rev-vdW-DF2 run on lead(IV) sulfide [I4/mcm] finished: average volume per atom = 23.7 Å³/atom
r2SCAN run on GaFe6Te2 [Cmcm] finished: average volume per atom = 17.3 Å³/atom
r²SCAN+U run on metamunirite (sodium metavanadate) finished: average volume per atom = 14.4 Å³/atom; vs experiment: volume = 13.85 Å³/atom (diffraction)
r2SCAN run on SrLaGaSnO6 [P21] finished: average volume per atom = 12.6 Å³/atom
r2SCAN run on Co4NbNTe4 [I4/m] finished: average volume per atom = 19.5 Å³/atom
r²SCAN+rVV10 run on copper(I) tetracyanoborate [P-43m] finished: average volume per atom = 15.5 Å³/atom
r2SCAN run on AlPt2Fe3 [P2/m] finished: average volume per atom = 13.5 Å³/atom
HSE06 run on AlCuI4 [I222] finished: average volume per atom = 46.9 Å³/atom
r2SCAN run on 6H-perovskite Ru2DyBa3O9 finished: average volume per atom = 14.6 Å³/atom; vs experiment: volume = 14.48 Å³/atom (diffraction)
r2SCAN run on La4CaTe4 [I4/m] finished: average volume per atom = 36.2 Å³/atom
r2SCAN run on Al3Mn2Li2 [I4/mmm] finished: average volume per atom = 15.1 Å³/atom
r²SCAN0 run on Pd7PbBrF15 [R3] finished: average volume per atom = 13.8 Å³/atom
r2SCAN run on gallium arsenate [C222_1] finished: average volume per atom = 14.8 Å³/atom; vs experiment: GaAsO4 (P3121): volume = 13.63 Å³/atom (293 K, diffraction)
r2SCAN run on NiP4 [P2_1/c] finished: average volume per atom = 15.1 Å³/atom
r²SCAN+U run on CdNi12O16H10F4 [C2/m] finished: average volume per atom = 8.9 Å³/atom
r2SCAN run on Tl2Zr2Sc2C3 [R-3m], no spin finished: average volume per atom = 16.9 Å³/atom
r2SCAN run on La2SeS [R-3m] finished: average volume per atom = 27.0 Å³/atom
r2SCAN run on Ti2ZrSr2O8 [C2] finished: average volume per atom = 12.6 Å³/atom
r²SCAN+rVV10 run on Bi5Ti3Ba [P6/mmm] finished: average volume per atom = 28.5 Å³/atom
r2SCAN run on PdCo [P-3m1] finished: average volume per atom = 13.1 Å³/atom
HSE06 run on La2MgHfO6 [P21/c] finished: average volume per atom = 13.1 Å³/atom
r²SCAN+rVV10 run on ZrSi3S8 [P2_1/c] finished: average volume per atom = 23.1 Å³/atom
HSE06+D3 run on In2BaSiSe2S4 [P1] finished: average volume per atom = 25.0 Å³/atom
r2SCAN run on Fe2Co2NiAl5 [R3m] finished: average volume per atom = 12.8 Å³/atom